formula	symmetry	case	method	remark	result	experiment
RuCo4Cu3	Pmmm	-	PBEsol	-	formation energy per atom 0.23 eV/atom	-
Y4CdAuZn2	Pmm2	-	HSE06	doubtful: it includes the strain energy of another functional's geometry	formation energy per atom -0.53 eV/atom	-
C16H10ZnN4S4	C2	-	MACE-MPA-0+D3(BJ) (machine-learned potential)	doubtful: it relaxed to a cell whose proportions differ from the given one's by over 8%	formation energy per atom -0.04 eV/atom	-
Ag3P11	Cm	-1% biaxial strain parallel to (100)	r²SCAN	-	length of lattice vector a 13.03 Å; unit-cell parameter b 7.499 Å; c-axis length 6.559 Å; theoretical density 3.914 g/cm³; average nearest-neighbor distance 2.245 Å; shortest P–neighbor distance in the first coordination shell 2.172 Å	unstrained Ag3P11 (monoclinic, Cm): density 3.88 g/cm³ (X-ray density, X-ray diffraction)
Sn4HgSe5	I4/m	-	PBEsol	-	volume 25.6 Å³ per atom	-
YI3 (yttrium(III) iodide)	-	sheet, same cell size and shape as NpI3	EV93	-	orientationally averaged effective hole mass (harmonic average) 0.722 m₀	-
AsF3	Ama2	-	evGW@r²SCAN	-	E_onset (α = 10 μm⁻¹) 10.60 eV; reflectivity at 589 nm 3.103 %; real part of the complex refractive index at 589 nm 1.428; optical extinction coefficient at a wavelength of 589 nm 0.000; real part of the complex refractive index at 193 nm 1.506; optical extinction coefficient at a wavelength of 193 nm 0.000	-
AlGaTe2	P4/nmm	-0.5% biaxial strain parallel to (001)	v2-sregTM	doubtful: the k-mesh, or the interpolation on it, may be too coarse	density of states N(E) averaged over approximately EF ± 0.2 eV 0.437 states/eV per atom	-
LaAu	R-3m	-	PBEsol	-	B0 65 GPa	-
S2As2O9	P21/c	P = 1 GPa	r²SCAN+D3(BJ)+SOC	doubtful: the result may have an error that comes from the set-up or the analysis	electron effective mass 1.78 m₀	-
MgPd3Cu2	P-3m1	-	r²SCAN	-	formation energy per atom -0.39 eV/atom	-
WMo2Se6	P-6m2	-	r²SCAN	-	computed direct gap Eg,dir 1.375 eV	-
SrRuO3 (SRO)	P63mc	-	LDA	-	computed Eg 0.00 eV	SrRuO3 (Pnma): band gap 0 eV (a metal, no gap)
BaCu2Si	P63/mmc	-	PET-OMAD-S (machine-learned potential)	-	formation energy per atom -0.26 eV/atom	-
MnCoAl	I4mm	on the lattice of MnCoGa	HSE06	-	magnetic moment 1.74 Bohr magnetons per atom	-
YVS4	I41/a	-	revTPSS	-	computed Eg 0.61 eV	-
Cs2LiRhF6	P-3m1	uniaxial strain ∥ [11-20]: -1%	PBEsol	-	volume 16.9 Å³ per atom	-
PtNi8	I4/mmm	magnetic ordering: ferromagnetic	r²SCAN+rVV10	-	density of states N(E) averaged over approximately EF ± 0.4 eV 1.172 states/eV per atom; spin polarization near the Fermi level -74.38 %; maximum site-projected spin moment 0.835 Bohr magnetons	-
Cr5Fe3	Cmmm	-	LDA	doubtful	B0 307 GPa	-
hexagonal Mn5Ge3	P63/mcm	+2.4% biaxial strain in the (0001) plane, other dimensions held	PBEsol	-	density of states N(E) averaged over approximately EF ± 0.4 eV 0.759 states/eV per atom; spin polarization near the Fermi level -8.16 %; maximum site-projected spin moment 2.950 Bohr magnetons; strain energy per atom 16.76 meV atom⁻¹; average in-plane stress (tensile positive) 8.535 GPa	Mn5Ge3 (P63/mcm): ordered moment 3.32 μB (for Mn, roughly, the larger of two Mn sites, at 5 K, by neutron diffraction, on a powder)
PbCdSTe	R3m	-3% biaxial strain parallel to (0001)	PBEsol	-	volume 25.5 Å³ per atom	-
WTi2Al3	Amm2	-	PET-OMat-S (machine-learned potential)	without LO-TO splitting	top zone-centre optical mode 341 cm^-1	-
RbKZnSe	F-43m	-	MS-B86bl	-	computed Eg 2.02 eV	-
Sc2SeTe2	R3m	-1.2% biaxial strain in the (0001) plane	OFR2	-	computed direct gap Eg,dir 1.176 eV	-